Computed values

| Compound | Symmetry | Case | Method | Remark | Result | experiment |
|---|---|---|---|---|---|---|
| 6H-CSi | - | Al incorporated on the Si sublattice (site 3 of 3), 1 in every 24 substituted | r2SCAN+D3(BJ)-ATM | - | theoretical maximum gap around the Fermi energy 2.217 eV; theoretical occupied-unoccupied gap 0.000 eV | undoped CSi (6H, P63mc): band gap 3.0 eV (indirect) |
| rock-salt LuS | - | (001) face, 10.6 Å slab | SevenNet-l3i5 (machine-learned potential) | - | surface energy 0.53 J/m² | - |
| GeN4Sn2 | P21/m, no. 11 | (010) face, 8.3 Å slab | r2SCAN meta-GGA | - | theoretical band gap 0.39 eV | - |
| FeO12Pb4RuTa2 | I4/mmm, no. 139 | - | HSE06 hybrid DFT | - | largest local magnetic moment (spin contribution) 3.976 μ_B | - |
| Au2S3 | Fdd2 | (010) surface, 10.8 Å film | MACE-MPA-0 (machine-learned potential) | - | surface energy 0.38 J/m² | - |
| ordered Cd0.25Zn0.75O | P3m1, no. 156 | F incorporated on the O sublattice (site 3 of 8), 1 in every 24 substituted | PBE+D3 | - | theoretical occupied-unoccupied gap 0.000 eV | - |
| InSb | P3m1 | Pb substituting for In, 1 in 18 | HSE06 hybrid DFT | - | net spin magnetisation per cell 1 μ_B; largest local magnetic moment (spin contribution) 0.034 μ_B | - |
| HfO4Sn | Cmmm, no. 65 | (010) face, 6.8 Å slab | DFT (PBE) | - | theoretical minimum direct band gap 2.628 eV | - |
| diamond-cubic Ge | Fd-3m | (111) surface, 16.4 Å film, hydrogen-capped | SevenNet-l3i5 (machine-learned potential) | - | surface formation energy with respect to the bulk and H2 molecules 0.347 J/m² | - |
| ordered In0.2Al0.8Sb | Imm2, no. 44 | (100) face, 6.7 Å slab | vdW-DF-cx | - | EA 4.61 eV | - |
| wurtzite CdS | P63mc | (11-20) surface, 6.3 Å film | revPBE | - | EA 3.94 eV | CdS (P63mc): electron affinity 4.5 eV |
| beta-NOTa | P21/c, no. 14 | As incorporated on the O sublattice, 1 in every 8 substituted | DFT (PBE) | - | a 5.072 Å; b 5.190 Å; cell length c 5.250 Å; mean dopant-site bond length (CN = 3) 2.353 Å; ΔV_atom/V_atom 3.882 % | - |
| AgAsBiI | R3m, no. 160 | (11-20) face, 6.2 Å slab | DFT (PBE) | - | mean nearest-neighbor separation 2.757 Å; film thickness (nucleus to nucleus) 4.905 Å; minimum nearest-neighbour distance 2.598 Å | - |
| ordered W0.5Mo0.5STe | Cm, no. 8 | 2D sheet, 1 layer thick | rVV10 | - | cleavage energy E_cl 0.41 J/m² | - |
| ZrGa2-type Al2Ti | - | (100) face, 5.9 Å slab | DFT (PBE) | - | work function φ 4.18 eV | - |
| In2Ga2Se3Te | P3m1 | neutral Se vacancy (site 1 of 3), 32-atom cell | PBE+D3(BJ) | - | average outward displacement of the defect's nearest neighbors -0.278 Å; maximum change in position of a host atom 0.283 Å | - |
| CdPbSTe | R3m, no. 160 | (11-20) face, 4.3 Å slab | DFT (PBEsol) | - | ionisation energy 5.32 eV | - |
| PbFBr | P4/nmm | (100) surface, 6.2 Å film | PET-MAD-S 1.6 (machine-learned potential) | - | surface energy 0.39 J/m² | - |
| Ni4Pd | C2/m, no. 12 | - | EAM (force field) | without LO-TO splitting | maximum zone-center phonon frequency (no LO-TO splitting) 279 cm-1 | - |
| NiO | R-3m, no. 166 | - | WC | - | largest local magnetic moment (spin contribution) 1.326 μ_B | ordered moment 2 μB (rhombohedral, for Ni, neutron diffraction) |
| MnCuCdAl | P4mm | (110) surface, 6.0 Å film | DFT-LDA | doubtful: it includes the strain energy of another functional's geometry | surface energy 1.59 J/m² | - |
| α-quartz GeO2 | - | neutral missing Ge atom, 27-atom supercell | DFT (PBEsol) | - | average outward displacement of the defect's nearest neighbors -0.207 Å; maximum change in position of a host atom 0.622 Å | - |
| GePtS2Se2 | P2/m, no. 10 | 2D sheet, 2L | rVV10 | - | ionisation energy 5.83 eV | - |
| A15 AlMo3 | - | - | DFT (PBE) | - | electronic DOS in a window of about ±0.4 eV centered on the Fermi energy 0.429 states/eV per atom | - |
| AsGa2N | P3m1, no. 156 | (11-20) face, 3.6 Å slab | DFT (PBEsol) | - | surface energy 0.18 J/m² | - |
| Br2N2NbSc | - | C incorporated on the N sublattice (site 2 of 2) in a sheet, with 12.5% carbon | DFT (PBEsol) | - | thickness t measured between outermost atomic centres 5.747 Å; mean dopant-site bond length (CN = 4) 2.145 Å; areal strain based on area per atom 0.430 % | - |
| As3Sn4 | R-3m, no. 166 | - | DFT (PBE) | - | theoretical band gap 0.00 eV | band gap 0 eV (laitakarite type, a metal, no gap) |
| alpha-Sr3P2O8 | R-3m | neutral P vacancy, 52-atom cell | r2SCAN+D3(BJ) | - | net spin magnetisation per cell 1 μ_B; largest local magnetic moment (spin contribution) 0.465 μ_B | - |
| S4Se2Sn3 | P-3m1, no. 164 | Nb incorporated on the Sn sublattice (next to 6 S), 1 in every 12 substituted | DFT-LDA | doubtful: it includes the strain energy of another functional's geometry | substitutional energy -1.27 eV | - |
| cubic KBH4 | F-43m | (110) surface, 4.7 Å film | r2SCAN meta-GGA | doubtful: it includes the strain energy of another functional's geometry | surface energy 0.22 J/m² | - |
| HfZrSi2O8 | I-4m2 | neutral H interstitial, 36-atom cell, from the pure elements | DFT (PBE) | - | ΔE_f 3.11 eV | - |
| ordered CuGa0.5Al0.5O2 | C2/m, no. 12 | neutral missing Cu atom, biaxially strained by +2.4% in the (10-10) plane, cell of 32 atoms | r2SCAN0 | - | theoretical maximum gap around the Fermi energy 1.849 eV; theoretical occupied-unoccupied gap 0.000 eV; net spin magnetisation per cell 1 μ_B; largest local magnetic moment (spin contribution) 0.384 μ_B | undoped CuGa0.5Al0.5O2 (alloy, R-3m): band gap 2.84 eV (optical absorption) |